First-principles data

| formula | space group | case | functional | remark | result | experimental value |
|---|---|---|---|---|---|---|
| Bi2 Ga3 N1 | P4/mmm, No. 123 | - | PBEsol | - | volume 20.1 Å³ per atom | - |
| RbCuAg2Se2 | C2/m | - | PET-OMat-S (machine-learned potential) | - | ΔH_f -0.46 eV per atom | - |
| Co1 Ge3 La1 | I4mm, No. 107 | - | PBEsol | - | DOS within ~0.2 eV of E_F 0.375 states/eV per atom | - |
| Co2 Ge1 Ti1 | P4₂/mmc, No. 131 | - | SOGGA | doubtful: it includes the strain energy of another functional's geometry | ΔH_f -0.40 eV per atom | Co2 Ge1 Ti1 (Fm-3m): formation enthalpy -237 kJ/mol (give or take 0.039, at 298 K, by direct synthesis calorimetry) |
| Al3 Cu6 Nb1 Ti2 | P4/mmm, No. 123 | - | HSE06 | - | calculated electronic band gap 0.00 eV | - |
| Ag2 As1 Ba1 Sb1 Sr1 | Imm2, No. 44 | - | SevenNet-0 (machine-learned potential) | - | ΔH_f -0.78 eV per atom | - |
| Ge3S2Te4 | P3m1 | at 4 GPa | vdW-DF3-opt2 | - | DOS within ~0.2 eV of E_F 0.590 states/eV per atom | - |
| C1 N3 Ta3 Ti1 | P3m1, No. 156 | - | RPA@r²SCAN | - | ΔH_f -1.03 eV per atom | - |
| Bi1 Mn1 O4 | I4₁/amd, No. 141 | parallel spins | PBEsol | - | calculated electronic band gap 0.00 eV | - |
| Pb4 S1 Te3 | R3̄m, No. 166 | (0001) biaxial strain, ε = +3% | r2SCAN | - | lattice constant a 4.658 angstrom; unit cell dimension c 85.66 angstrom; calculated density 7.698 g/cm3; average nearest-neighbor distance ⟨d_NN⟩ 3.215 angstrom; d_min(Te–first shell) 3.276 angstrom; d_max from Te to its first coordination shell 3.287 angstrom | - |
| Al1 As1 Ga1 P1 | Pmm2, No. 25 | (001) biaxial strain, ε = -1% | PBEsol | - | ε_s 12.4 | - |
| Mo2 Nb1 Se2 Te4 | P3m1, No. 156 | - | BEEF-vdW | - | volume 26.4 Å³ per atom | - |
| Ba4Mg3Zn | P4/mmm | - | PBEsol | - | bulk modulus K 19 GPa | - |
| Ca5 N2 S1 Se1 | Cm, No. 8 | - | r2SCAN | - | electron band mass 0.35 m_e | - |
| C₂H₈ClNOGe | P1̄, No. 2 | pressure: 4.5 GPa | HSE06+D3 | - | volume 8.7 Å³ per atom | - |
| Al3 Ta2 | I4/mmm, No. 139 | - | HSE06 | doubtful: it includes the strain energy of another functional's geometry | ΔH_f -0.17 eV per atom | Al3 Ta2 (phase not stated): formation enthalpy -94.6 kJ/mol, or -0.196 eV/atom (298 K, Knudsen effusion mass spectrometry) |